[GGA-PBE] Ba2Bi (space group #139), +1% (001) biaxial strain: strain normal to the (001) plane = -0.445 %
[GGA-PBEsol] MgNiTi4O8 (space group #216): volume = 10.5 Å³ per atom
[LDA] PbSn (space group #221): calculated band gap = 0.00 eV
[LDA] ReTe2 (space group #205) (remark: doubtful: it includes the strain energy of another functional's geometry): energy relative to the trigonal prismatic (2H) structure = -3.50 meV/atom
[r²SCAN] CsH2PO4 (space group P21), -0.8% biaxial strain in the (001) plane: energy relative to the unstrained cell = 0.367 meV/atom, mean in-plane stress, positive in tension = -0.521 GPa
[PET-OMAD-S (machine-learned potential)] CsScSeTe (space group Fmmm): lowest optical phonon at the zone centre (negative if imaginary) = 41.36 cm⁻¹
[GGA-PBE] CaSrTi2O6 (space group #25): mean electron effective mass = 0.67 electron masses
[AM05] B2 MgAg: volume = 17.7 Å³ per atom [expt.: volume = 18.00 Å³/atom (diffraction)]
[GGA-PBE] AlIn2GaN2As2 (space group #3), +0.8% [010] uniaxial strain: lattice constant a = 5.293 Å, lattice constant b = 5.393 Å, lattice constant c = 5.382 Å, density = 5.451 g/cm³, mean distance to the nearest neighbour = 2.184 Å, shortest distance from In to its first shell of neighbours = 2.324 Å
[PBE0@PBE] SnSi2O6 (space group #21): calculated smallest direct gap = 5.758 eV
[r²SCAN] CdCo3Mn4O12 (space group #204): net magnetic moment = 1.05 μB per atom
[SevenNet-l3i5 (machine-learned potential)] HfWMo2N4 (space group #10), +1.5% (100) biaxial strain: volume = 10.7 Å³ per atom